Simulation summary

crystal, symmetry, system, theory, remark, theoretical E_gap [eV], measured
ZrTaSi2, No. 166, -, PBE+SOC, -, 0.0, -
InAlO3, No. 161, -, HSE06, -, 4.1, -
Ga2AlPAs2, P3m1, -1.2% uniaxial strain along [0001], GW (G0W0 from LDA), -, 1.2, -
cubic PbTiO3, Pm-3m, -, GW (G0W0 from LDA), -, 2.8, -
cubic calcium tin oxide, -, -, GW (G0W0 from PBE), -, 2.9, "CaSnO3 (Pnma): band gap = 4.6 eV (powder, diffuse reflectance)"
Ni2AsSb, No. 187, under 6 GPa pressure, PBEsol, -, 0.0, -
MgGe3O4, No. 38, -, revPBE, -, 1.3, -
Na4Ag4SeSTe2, No. 107, ε_biax = +2.4% in the (001) plane, HSE06@PBE, -, 0.9, -
MgZnO2, Pmc21, +4.5% shear strain between [001] and [100], PBE+D2, -, 2.1, "Mg0.5Zn0.5O (alloy): band gap = 4.5 eV (film, metastable solid solution)"
InGaSe2, No. 160, -, GW (G0W0 from PBE), -, 1.1, -
ilmenite-type magnesium metagermanate, No. 148, -, r2SCAN, -, 4.9, "MgGeO3 (Pbca): optical gap = 5.68 eV (polycrystal, 295 K, diffuse reflectance)"
SnZnS2, Pm, -, HSE03, "doubtful: the step to a band edge, which was taken from another method's bands, may not hold here", 0.2, -